| Crystal | Symmetry | System | Theory | Remark | Result | experiment |
|---|---|---|---|---|---|---|
| PdNi3Ge2Si2 | Pm | +1% biaxial strain in the (001) plane | MACE-MPA-0 (machine-learned potential) | - | energy relative to the unstrained cell 1.542 meV/atom; mean in-plane stress, positive in tension 1.795 GPa | - |
| rhombohedral NbTaLi$_{2}$O$_{6}$ | R3 | uniaxial strain ∥ [0001]: +2% | PBEsol | - | calculated smallest direct gap 3.481 eV | - |
| cubic Fe$_{4}$ScY | F-43m | - | revPBE | - | net moment 0.90 μB per atom | - |
| trigonal Zn$_{3}$Cd$_{5}$S$_{7}$Se | P3m1 | - | PBE | - | calculated band gap 0.67 eV | - |
| monoclinic Ga$_{3}$As$_{2}$Sb | P2/m | - | r2SCAN+D3(BJ) | doubtful: it includes the strain energy of another functional's geometry | energy of formation 0.00 eV per atom | - |
| TiNbCo4 | F-43m | - | MACE-MPA-0 (machine-learned potential) | - | volume 12.7 Å³ per atom | - |
| monoclinic LuYSi$_{2}$O$_{7}$ | C2 | - | SevenNet-0 (machine-learned potential) | - | lowest optical phonon at the zone centre (negative if imaginary) 97.85 cm⁻¹ | - |
| FePtSb | P-62m | at 6 GPa | vdW-DF | - | density of states within about 0.2 eV of the Fermi level 1.110 states/eV per atom; spin polarisation near the Fermi level -56.19 %; largest spin moment on one atom 2.552 μB | - |
| tetragonal SnAlAg | I4mm | - | PBEsol | - | energy of formation 0.05 eV per atom | - |
| cubic Ga$_{3}$AlN$_{4}$ | P-43m | - | PBEsol | - | mean electron mass 0.21 electron masses | - |
| orthorhombic PtSi | Pnma | (001) biaxial strain, ε = -2% | PBEsol | - | volume 14.6 Å³ per atom | unstrained PtSi (Pnma): volume 14.95 Å³/atom (diffraction) |
| orthorhombic TaBiPb$_{2}$O$_{6}$ | Pmm2 | - | rev-vdW-DF2 | - | mean electron mass 0.54 electron masses | - |
| Al6NP3Sb2 | P3m1 | at 6 GPa | r2SCAN | - | change in volume -6.825 % | - |
| trigonal Ga$_{2}$NP | P3m1 | (0001) biaxial strain, ε = +1.5% | WC | - | calculated band gap 0.00 eV | - |
| Ga$_{2}$SeS | - | two-dimensional (2D) nanosheet | r2SCAN | doubtful | electron affinity 3.71 eV | - |
| orthorhombic AlInSbAs | Pmm2 | - | r2SCAN+D3(BJ) | - | calculated band gap 0.65 eV | - |
| Pt2GeSi | Pmc21 | +1.5% biaxial strain in the (001) plane | PBE | - | density of states within about 0.2 eV of the Fermi level 0.263 states/eV per atom; energy relative to the unstrained cell 4.828 meV/atom; mean in-plane stress, positive in tension 3.305 GPa | - |
| rutile-type IrO$_{2}$ | - | (110) biaxial strain, ε = +2% | MS2 | - | density of states within about 0.2 eV of the Fermi level 0.517 states/eV per atom | - |
| Mg2ScTa | Pmm2 | - | vdW-DF2 | - | calculated band gap 0.00 eV | - |
| monoclinic As$_{3}$Sb | Pm | - | PBEsol | - | density 6.169 g/cm³; mean distance to the nearest neighbour 2.587 Å; lattice constant a 4.162 Å; lattice constant b 3.922 Å; lattice constant c 5.731 Å; β of the conventional cell 94.33 ° | - |
| orthorhombic Al$_{2}$FeLa$_{3}$O$_{9}$ | Cmmm | - | rev-vdW-DF2 | - | net moment 0.08 μB per atom | - |
| trigonal B$_{3}$NP$_{2}$ | P3m1 | uniaxial strain ∥ [11-20]: +1.5%, transverse dimensions constant | PBE | - | mean electron mass 0.29 electron masses | - |
| cubic Na3SbSe4 | I-43m | - | PBEsol | doubtful | mean electronic relative permittivity 6.158; long-wavelength refractive index (mean over directions) 2.482 | - |
| rhombohedral Ga$_{2}$Al$_{3}$Sb$_{3}$As$_{2}$ | R3m | - | PET-OMat-S (machine-learned potential) | - | volume 27.5 Å³ per atom | - |